Computed values

At the r²SCAN level, NbRh<sub>2</sub>Hg (space group No. 139) (+1% biaxial strain in the (001) plane) shows a DOS near E<sub>F</sub> (about ±0.2 eV) of 0.407 states/eV per atom, a Fermi-surface average of v<sub>F</sub> of 5.581 10⁵ m/s, a strain energy of 2.097 meV/atom and a mean in-plane stress σ<sub>∥</sub> (positive = tensile) of 2.113 GPa.
At the WC level, MoFeCoSi (space group No. 216) shows a DOS near E<sub>F</sub> (about ±0.2 eV) of 0.764 states/eV per atom, a Fermi-surface average of v<sub>F</sub> of 2.710 10⁵ m/s, a spin polarisation in the vicinity of the Fermi level of 37.02 % and a largest local spin magnetic moment μ<sub>spin</sub> of 1.185 Bohr magnetons.
At the PBEsol level, WC-type NbN (at 7.5 GPa) shows a DOS near E<sub>F</sub> (about ±0.2 eV) of 0.124 states/eV per atom, an isotropic shear modulus μ (Hill approximation) of 241.2 GPa, a Hill Young's modulus E<sub>H</sub> of 594.7 GPa, a single-crystal elastic constant C11 of 648.0 GPa, a single-crystal elastic constant C12 of 247.7 GPa and a single-crystal elastic constant C13 of 172.7 GPa. Measurements on NbN (hexagonal epsilon-NbN, P63/mmc) at ambient pressure find a shear modulus of 200.5 GPa (ceramic, 300 K, ultrasonic interferometry). Measurements on NbN (hexagonal) at ambient pressure find a Young's modulus of 480 GPa.
According to r²SCAN-L, Ta2CrIr (space group P4/mmm) (-3.6% biaxial strain in the (001) plane) has a DOS near E<sub>F</sub> (about ±0.2 eV) of 0.628 states/eV per atom, a Fermi-surface average of v<sub>F</sub> of 3.404 10⁵ m/s, a strain energy of 28.93 meV/atom and a mean in-plane stress σ<sub>∥</sub> (positive = tensile) of -9.127 GPa.